discandium carbide (#164) (-1.5% biaxial strain in the (0001) plane) was studied in PBEsol, where its DOS near EF (about ±0.2 eV) equals 0.852 states/eV per atom, its average band velocity magnitude at EF equals 2.176 10⁵ m/s, its E(ε) − E(0) equals 6.764 meV/atom and its average in-plane normal stress (+ tensile, − compressive) equals -3.943 GPa.
Sr2Ti2Sb2OF2 (I4/mmm) (+2.25% biaxial strain in the (001) plane) was studied in r2SCAN, where its DOS near EF (about ±0.2 eV) equals 0.411 states/eV per atom, its E(ε) − E(0) equals 9.588 meV/atom and its average in-plane normal stress (+ tensile, − compressive) equals 3.451 GPa.
Within LDA, bismuth nickelate (#160) is found to have a DOS near EF (about ±0.2 eV) of 0.478 states/eV per atom and a largest single-site spin moment (m_max) of 0.000 μ_B. Experimentally, BiNiO3 (P-1) has an ordered moment of 1.76 μB (for Ni, 5 K, neutron powder diffraction).
Within r2SCAN, NbSn (I4/mmm) (+1.6% uniaxial strain along [001], other dimensions held) is found to have a DOS near EF (about ±0.2 eV) of 0.683 states/eV per atom, an average band velocity magnitude at EF of 3.626 10⁵ m/s, an E(ε) − E(0) of 3.156 meV/atom and a uniaxial stress σ (positive in tension) of 2.996 GPa.
Ta₃Nb₇ (#12) was studied in HSE06, where its DOS near EF (about ±0.2 eV) equals 1.151 states/eV per atom.
Within OFR2, Hf₂TiRu (#123) (+1.5% biaxial strain in the (001) plane, other dimensions held) is found to have a DOS near EF (about ±0.2 eV) of 1.292 states/eV per atom, an average band velocity magnitude at EF of 2.835 10⁵ m/s, an E(ε) − E(0) of 7.990 meV/atom and an average in-plane normal stress (+ tensile, − compressive) of 5.163 GPa.
ErZrBi (#129) (at 1.5 GPa) was studied in PBEsol (remark: doubtful: the cells may be in different spin or electronic states, so their differences needn't come from the stated change), where its DOS near EF (about ±0.2 eV) equals 3.311 states/eV per atom, its spin polarization near the Fermi level equals -80.84 % and its largest single-site spin moment (m_max) equals 2.415 μ_B.
Ti₂V₂C₃N (#166) was studied in HSE06, where its DOS near EF (about ±0.2 eV) equals 0.315 states/eV per atom.
Within vdW-DF2, Pb2SnZn2Te5 (R3m) is found to have a DOS near EF (about ±0.2 eV) of 0.161 states/eV per atom.
HfVO₄ (#119) was studied in r2SCAN+rVV10, where its DOS near EF (about ±0.2 eV) equals 0.566 states/eV per atom, its spin polarization near the Fermi level equals 100 % and its largest single-site spin moment (m_max) equals 1.084 μ_B.
Nb₂SnS₆ (#12) was studied in LDA, where its DOS near EF (about ±0.2 eV) equals 0.450 states/eV per atom.
Within PBEsol, NiZrGeAs (P4/nmm) is found to have a DOS near EF (about ±0.2 eV) of 0.765 states/eV per atom, a spin polarization near the Fermi level of -16.01 % and a largest single-site spin moment (m_max) of 0.118 μ_B.
Within MS-B86bl, MgSnBi2 (P4/mmm) is found to have a DOS near EF (about ±0.2 eV) of 0.511 states/eV per atom and an average band velocity magnitude at EF of 9.449 10⁵ m/s.
Ba₂Au₄Zn₃Ga (#115) (+4.5% biaxial strain in the (001) plane) was studied in LDA, where its DOS near EF (about ±0.2 eV) equals 0.368 states/eV per atom.
Hf₂ZrN₂ (#160) (at 2.5 GPa) was studied in r2SCAN-L, where its DOS near EF (about ±0.2 eV) equals 0.318 states/eV per atom.
Ti2Cl3Br3 (Amm2) (-1.5% biaxial strain in the (010) plane) was studied in rev-vdW-DF2, where its DOS near EF (about ±0.2 eV) equals 0.724 states/eV per atom, its E(ε) − E(0) equals 2.811 meV/atom and its average in-plane normal stress (+ tensile, − compressive) equals -0.872 GPa.
Within r2SCAN, Y₅N (#166) (-2.25% uniaxial strain along [1-100]) is found to have a DOS near EF (about ±0.2 eV) of 0.998 states/eV per atom, an E(ε) − E(0) of 3.890 meV/atom and a uniaxial stress σ (positive in tension) of -2.032 GPa.
Sc₄SbTe₃ (#25) was studied in PBEsol, where its DOS near EF (about ±0.2 eV) equals 0.642 states/eV per atom, its Voigt–Reuss–Hill shear modulus equals 39.67 GPa, its Young's modulus E in the Hill approximation equals 100.2 GPa, its VRH Poisson's ratio equals 0.262, its aggregate compressional wave velocity VP equals 4.634 km s⁻¹ and its speed of sound (shear waves, polycrystal) equals 2.631 km s⁻¹.
SrCaP₄ (#5) was studied in HSE06, where its DOS near EF (about ±0.2 eV) equals 0.176 states/eV per atom.
WTiS₄ (#8) was studied in TASK, where its DOS near EF (about ±0.2 eV) equals 0.384 states/eV per atom.
Within PBEsol, Au3Al5 (Pmmm) is found to have a DOS near EF (about ±0.2 eV) of 0.338 states/eV per atom.
Rb₂WClI₂Br₃ (#42) was studied in vdW-DF3-opt1, where its DOS near EF (about ±0.2 eV) equals 1.200 states/eV per atom.
Y₄Sb₃Se (#25) was studied in mBEEF, where its DOS near EF (about ±0.2 eV) equals 0.336 states/eV per atom.
GeSeTe (Immm) (at 1.5 GPa) was studied in HSE06+D3(BJ), where its DOS near EF (about ±0.2 eV) equals 0.120 states/eV per atom.
Ba2Ag4CuGe3 (P-4m2) (+1.5% biaxial strain in the (001) plane) was studied in r2SCAN (remark: doubtful), where its DOS near EF (about ±0.2 eV) equals 0.392 states/eV per atom.
Within r2SCAN, NbGeO₄ (#82) (on the lattice of VGeO4) is found to have a DOS near EF (about ±0.2 eV) of 0.496 states/eV per atom, a C11 of 17.09 GPa, a C12 of 17.88 GPa, a C13 of 25.14 GPa, a C33 of 35.70 GPa and a C44 of -4.46 GPa.
Sc3Sn (Pm-3m) was studied in HSE06, where its DOS near EF (about ±0.2 eV) equals 1.700 states/eV per atom, its average band velocity magnitude at EF equals 2.551 10⁵ m/s, its C11 equals 70.28 GPa, its C12 equals 71.06 GPa and its C44 equals 40.97 GPa.
La₆In₂N (#225) was studied in TM, where its DOS near EF (about ±0.2 eV) equals 0.907 states/eV per atom.
ZrTaPt₈ (#65) (on the lattice of ZrTaAu8) was studied in HSE06, where its DOS near EF (about ±0.2 eV) equals 0.976 states/eV per atom.
LaCoSn (P4/nmm) was studied in PBEsol+SOC, where its DOS near EF (about ±0.2 eV) equals 0.832 states/eV per atom, its largest single-site spin moment (m_max) equals 0.676 μ_B and its max. abs. orbital moment on a single atom equals 0.054 μ_B.
Pd7Al (I4/mmm) (+1.6% biaxial strain in the (001) plane, other dimensions held) was studied in r2SCAN, where its DOS near EF (about ±0.2 eV) equals 1.094 states/eV per atom and its average in-plane normal stress (+ tensile, − compressive) equals 5.592 GPa.
Within PBEsol, UNiGa₅ (#123) (remark: not the ground state) is found to have a DOS near EF (about ±0.2 eV) of 0.978 states/eV per atom and a spin polarization near the Fermi level of 44.61 %.